DFT results

CdGePSb [R3m] / r²SCAN (remark: doubtful: it includes the strain energy of another functional's geometry) / E_form 0.19 eV/atom
CsHgMoS4 [F-43m, no. 216] / SCAN (remark: doubtful: it includes the strain energy of another functional's geometry) / E_form -0.41 eV/atom
CSn3 [P-4m2, no. 115] / GGA-PBEsol / E_form 0.60 eV/atom
ordered ZrSe0.25Te1.75 [P3m1, no. 156] / r²SCAN (remark: doubtful: it includes the strain energy of another functional's geometry) / E_form -1.00 eV/atom
LaVB2 [Pnma] / GGA-PBE / E_form -0.05 eV/atom
Rb2VPAs [Immm] / GGA-PBEsol / E_form -0.11 eV/atom
ErSmTi2Fe22 [Cm, no. 8] / GGA-PBE / E_form -0.07 eV/atom
NbTi3Si8 [Pmm2] / SCAN (remark: doubtful: it includes the strain energy of another functional's geometry) / E_form -0.49 eV/atom
ZrTi2Ta2N5 [R3m, no. 160] / LAK (remark: doubtful: it includes the strain energy of another functional's geometry) / E_form -1.41 eV/atom
cubic perovskite barium zirconium oxide, started as Pm-3m / LDA (remark: doubtful: it includes the strain energy of another functional's geometry) / E_form -3.82 eV/atom [experimental value: formation enthalpy = -1780 kJ/mol (298 K, Barin's thermochemical tables)]
Ge9C [R3m, no. 160] / GGA-PBEsol / E_form 0.28 eV/atom
ordered MoS1.5Se0.5 [Imm2, no. 44] / LAK (remark: doubtful: it includes the strain energy of another functional's geometry) / E_form -0.87 eV/atom
Hf2Ti3B2C3 [Cm, no. 8] / r²SCAN (remark: doubtful: it includes the strain energy of another functional's geometry) / E_form -0.77 eV/atom
ordered Sn0.5Ge0.5 [R3m, no. 160] / GGA-PBEsol / E_form 0.09 eV/atom
Sr2TiRuO6 [P4/mbm, no. 127] / MACE-MPA-0 (machine-learned potential) / E_form -2.61 eV/atom
AgGd2Ge2 [P4/mbm, no. 127] / PET-OMat-S (machine-learned potential) / E_form -0.71 eV/atom
ordered PtGa1.75Al0.25 [Amm2, no. 38] / WC / E_form -0.60 eV/atom
MnHfO3 [Pnma, no. 62] / PBE+U / E_form -3.17 eV/atom
SnGe2O6 [C222] / GGA-PBEsol / E_form -1.52 eV/atom
Mo4GaTe8 [F-43m, no. 216] / GGA-PBE / E_form -0.25 eV/atom
Zr2Ge2SO [P4mm] / MACE-MPA-0 (machine-learned potential) / E_form -1.25 eV/atom
SnMgO2 [P4mm, no. 99] / LDA (remark: doubtful: it includes the strain energy of another functional's geometry) / E_form -2.09 eV/atom
TlSnF3 [Pm-3m, no. 221] / GGA-PBE / E_form -1.98 eV/atom
ordered Fe2As0.5P0.5 [P4mm, no. 99] / PW91 (remark: doubtful: it includes the strain energy of another functional's geometry) / E_form -0.21 eV/atom